First-principles data

We ran DFT (PBEsol) on PbGeSi in P-3m1 (-1.2% biaxial strain in the (0001) plane) (remark: doubtful) and found that its E_strain is 2.583 meV/atom.
We ran hybrid DFT (HSE06) on Sc5BiSe4 in Immm and found that its average DOS within approximately ±0.2 eV of the Fermi level is 0.463 states/eV per atom.
When CuFeS2 in P-4m2 is calculated with PBEsol+DMFT, the largest local d moment surviving at long times in the paramagnet is 1.529 μ_B, the highest instantaneous on-site magnetic moment of the d electrons is 2.294 μ_B and the quasiparticle mass enhancement is 2.484.
When CoNiP in P4/nmm is calculated with MACE-MPA-0 (machine-learned potential), the heat of formation is -0.5 eV/atom.
When KBaTa2O6 in Fm-3m is calculated with DFT (PBEsol), the lowest q = 0 optical phonon frequency ν_opt (minus sign if imaginary) is 126.4 cm^-1.
We ran DFT (r2SCAN) on Sc4SnAsTe2 in P2/m and found that its density is 5.360 g/cm3, its average nearest-neighbor distance is 2.832 Å, its lattice parameter a is 7.095 Å, its cell length b is 4.072 Å, its length of lattice vector c is 7.135 Å and its ∠(a, c) of the conventional cell is 109.1 °.
When NiOBr in Pmmn is calculated with r2SCAN+rVV10, the density is 5.353 g/cm3, the average nearest-neighbor distance is 2.072 Å, the lattice parameter a is 3.184 Å, the cell length b is 3.733 Å, the length of lattice vector c is 8.069 Å and the average Ni-site bond length (4 nearest neighbors) is 1.959 Å.
We ran PET-OMat-S (machine-learned potential) on Pt16BiSb in C2/m and found that its polycrystalline shear modulus in the Voigt-Reuss-Hill approximation is 21.78 GPa, its modulus of elasticity (Hill average) is 63.11 GPa, its Poisson's ratio (Voigt–Reuss–Hill average) is 0.449, its longitudinal acoustic velocity (polycrystalline average) is 3.473 km/s, its polycrystalline shear wave velocity is 1.058 km/s and its Debye temperature from elastic wave velocities is 141.4 K.
When LaPdCuZn in R3m (-1.5% biaxial strain in the (0001) plane, other dimensions held) is calculated with DFT (PBEsol), the average DOS within approximately ±0.2 eV of the Fermi level is 0.592 states/eV per atom, the mean Fermi velocity ⟨v_F⟩ is 4.926 10⁵ m/s, the E_strain is 5.789 meV/atom and the avg. in-plane stress (+ = tension) is -3.306 GPa.
We ran DFT (r2SCAN) on Hf2FeIr2NiAl2 in P-4m2 and found that its heat of formation is -0.8 eV/atom.
We ran PET-OMat-S (machine-learned potential) on U2NiCdSn2 in P-6m2 and found that its heat of formation is 0.0 eV/atom.
We ran DFT (r2SCAN) on ordered LaIr2Ge0.5Si1.5 in P-4m2 ((001) in-plane biaxial strain of -2.4%) (remark: doubtful) and found that its average DOS within approximately ±0.2 eV of the Fermi level is 0.542 states/eV per atom.
We ran SOGGA on RbKNaSb in P63mc and found that its m_h* (harmonic average over directions) is 0.668 m_e, its polycrystalline shear modulus in the Voigt-Reuss-Hill approximation is 9.13 GPa, its modulus of elasticity (Hill average) is 22.66 GPa, its elastic stiffness coefficient c11 is 30.43 GPa and its elastic stiffness coefficient c12 is 9.39 GPa.
When Pb2GeZnTe4 in Cmmm is calculated with DFT (r2SCAN), the average DOS within approximately ±0.2 eV of the Fermi level is 0.095 states/eV per atom.
When NbNi2 in Immm ([001]–[100] shear strain: +3.6%) is calculated with DFT (r2SCAN), the average nearest-neighbor distance is 2.547 Å, the shortest Ni–X distance (X in the first shell) is 2.527 Å and the largest Ni–ligand distance in the first coordination shell is 2.755 Å.
We ran AM05 on MgHg2Be2Te5 in I-4m2 and found that its calculated direct band gap is 0.830 eV.
We ran PET-OMat-S+D3(BJ) (machine-learned potential) on C20H16Br2 in P-1 (at 3 GPa) and found that its volume per atom is 9 A^3/atom. Measurements on C20H16Br2 (P-1) at ambient pressure find a volume of 10.60 Å³/atom (133 K, diffraction).
We ran PBEsol+D3 on N in P6_3/mmc ((0001) in-plane biaxial strain of -1%) and found that its calculated direct band gap is 7.040 eV. In the lab, N2 (Pa-3) shows an optical gap of 8.5 eV (film, 6 K, VUV absorption).
When Sr2CN2H2 in P-3m1 is calculated with PET-MAD-S 1.6 (machine-learned potential), the heat of formation is -0.9 eV/atom.
When MgHfPd2 in Cmmm is calculated with TM, the average DOS within approximately ±0.2 eV of the Fermi level is 0.538 states/eV per atom.
We ran r2SCAN+D3(BJ)-ATM on Cs2CdSnTeSe3 in P2_1 and found that its calculated electronic band gap is 2.1 eV.
We ran TASK on LuSe5 in Cmcm (at 1.5 GPa) and found that its average DOS within approximately ±0.4 eV of the Fermi level is 0.426 states/eV per atom.
When zinc-blende BeSe in F-43m (-1% biaxial strain in the (111) plane) is calculated with GLLB-SC, the m_h* (harmonic average over directions) is 0.389 m_e.
We ran HSE06+D3 on HgBrI in Cmc2_1 (at 4 GPa) and found that its calculated electronic band gap is 2.0 eV. When HgBrI (alloy, Cmc21) at ambient pressure is measured, the band gap is 2.7 eV (approximate absorption edge from UV-vis diffuse reflectance).